DFT results

UCuBi2 (P4/nmm); r2SCAN meta-GGA (remark: not the ground state); average volume per atom 25.1 Å³ per atom
C2H8IN (C2/m), at 3 GPa; HSE06+D3(BJ); computed minimum direct band gap 5.932 eV
NiPdPt2Co2 (No. 99), under biaxial strain of -0.75% in the (001) plane; MACE-MPA-0 (machine-learned potential); average volume per atom 13.4 Å³ per atom
Ga2Co4WMg (No. 123); AM05; average DOS within approximately ±0.2 eV of the Fermi level 0.588 states/eV per atom; near-EF spin polarization 51.71 %; maximum atom-resolved spin moment 0.538 Bohr magnetons
CoAsS (No. 14); r2SCAN meta-GGA; average volume per atom 14.7 Å³ per atom; vs lab value: CoAsS (Pca21): volume 14.49 Å³/atom (diffraction)
Pt2Zr (No. 71); DFT (PBEsol) (remark: without LO-TO splitting); ω_max(Γ) 168 cm⁻¹
Al3GaP2Sb2 (No. 38), -3% strain along the [001] axis, no transverse cell relaxation; HSE06 hybrid DFT; average nearest-neighbour interatomic distance 2.449 Å; shortest P nearest-neighbour distance 2.401 Å; maximum first-shell bond length around phosphorus 2.413 Å
Sn3VS3Se5 (No. 6); r2SCAN+rVV10 (remark: doubtful: the average over energy may be far from the value at the Fermi level itself, and can even change the other way); average DOS within approximately ±0.4 eV of the Fermi level 0.239 states/eV per atom